First-principles data

GGA-PBEsol predicts that AlHO$_{2}$ [Pa$\bar{3}$] has a direction-averaged hole mass m$_{h}$ (harmonic mean) of 1.078 m₀.

GGA-PBEsol gives Al$_{5}$CoW$_{2}$ [P4/mmm] (ε_[100] = +1%, uniaxial) a magnetic moment per atom of 0.20 μB per atom.

GGA-PBEsol predicts that cubic cesium cadmium trichloride [Pm$\bar{3}$m] ((001)-plane biaxial strain: +3%) has a computed lowest direct band-gap energy E$_{dir}$ of 2.078 eV. When unstrained CsCdCl3 (P63/mmc) is measured, the optical gap is 4.75 eV (optical absorption).

r²SCAN+rVV10 gives HfO$_{8}$Si$_{3}$ [Immm] (remark: doubtful: it includes the strain energy of another functional's geometry) a ΔH$_{f}$ of -3.06 eV per atom.

GGA-PBE predicts that Al$_{2}$As$_{2}$GaN [Imm2] has an average volume per atom of 18.7 Å³ per atom.

TASK predicts that ordered Ge$_{0.75}$Si$_{0.25}$O$_{2}$ [Cmmm] (under biaxial strain of +1.5% in the (001) plane, other dimensions fixed) has an electron band mass of 0.32 m₀.

GGA-PBEsol predicts that C$_{3}$Hf$_{2}$Ta [P$\bar{3}$m1] has a ΔH$_{f}$ of -0.95 eV per atom.

GGA-PBEsol gives HgPb$_{2}$ [I4/mcm] a DOS within ~0.2 eV of E$_{F}$ of 0.477 states/eV per atom.

GGA-PBEsol gives ordered Ga$_{0.8}$Al$_{0.2}$P$_{0.2}$As$_{0.8}$ [R3m] ((0001)-plane biaxial strain: +2%) an average volume per atom of 22.9 Å³ per atom.

DFT-LDA gives RhNiCuAl3 [Cmcm] an average volume per atom of 12.6 Å³ per atom.

r²SCAN predicts that Sn2Si3C2Ge3 [R3m] (remark: doubtful: it includes the strain energy of another functional's geometry) has a ΔH$_{f}$ of 0.48 eV per atom.

PBE+D3(BJ) gives ordered W$_{0.75}$Mo$_{0.25}$SSe [Cm] ((100)-plane biaxial strain: -1.6%) a direction-averaged hole mass m$_{h}$ (harmonic mean) of 0.876 m₀, an elastic strain energy of 8.260 meV atom⁻¹ and an average in-plane stress (σ$_{xx}$ + σ$_{yy}$)/2 (tensile > 0) of -4.417 GPa.

PET-OMat-S (machine-learned potential) predicts that Mo$_{2}$N$_{5}$Ti$_{3}$ [R$\bar{3}$m] has an elastic constant C$_{44}$ of 156.9 GPa, a ν$_{H}$ of 0.331, a polycrystalline longitudinal sound velocity of 8.028 km s⁻¹, a transverse acoustic velocity v$_{T}$ in polycrystalline form of 4.035 km s⁻¹ and a Debye temperature derived from elastic moduli of 629.9 K.

GGA-PBEsol gives BaO$_{6}$PbTi$_{2}$ [P4/mmm] (keeping the SrPbTi$_{2}$O$_{6}$ lattice) a computed band gap of 1.42 eV.

revPBE gives ordered Ge$_{0.5}$Sn$_{0.5}$O$_{2}$ [P$\bar{4}$m2] an average volume per atom of 11.5 Å³ per atom.

GGA-PBEsol gives B$_{3}$C$_{5}$Rb [Amm2] a ΔH$_{f}$ of 0.16 eV per atom.

PBE+D3(BJ) gives AgLa$_{3}$S$_{7}$Si [P6$_{3}$] ((0001)-plane biaxial strain: -1.5%) a computed band gap of 1.91 eV.

GGA-PBEsol predicts that a sheet of WTeSe (+2.25% biaxial strain in its plane) has a mean normal membrane stress (tension positive) of 2.700 N/m.

GGA-PBEsol predicts that ordered Sn$_{0.5}$Si$_{0.5}$O$_{2}$ [I$\bar{4}$] ((110)-plane biaxial strain: +1%) has a strain perpendicular to the (110) plane of -0.756 %.

PBE+U gives Mg$_{2}$O$_{6}$SiTi [R3] an electron band mass of 2.17 m₀.

GGA-PBE predicts that Ce2ZrO6 [P-3m1] has a softest optical mode frequency at q = 0 (negative if unstable) of 44.30 1/cm, an average electronic part of the relative permittivity of 7.365 and a zero-frequency electronic refractive index (directional average) of 2.714.

WC predicts that GeNb$_{2}$Si$_{5}$V [I4mm] has a DOS within ~0.2 eV of E$_{F}$ of 0.352 states/eV per atom.

GGA-PBE gives Ag [Fm-3m] an average volume per atom of 17.8 Å³ per atom. In experiments on it, the volume is 17.06 Å³/atom (diffraction).

r²SCAN gives AlB$_{2}$N$_{3}$ [Cmc2$_{1}$] (remark: doubtful) a direction-averaged hole mass m$_{h}$ (harmonic mean) of 1.020 m₀.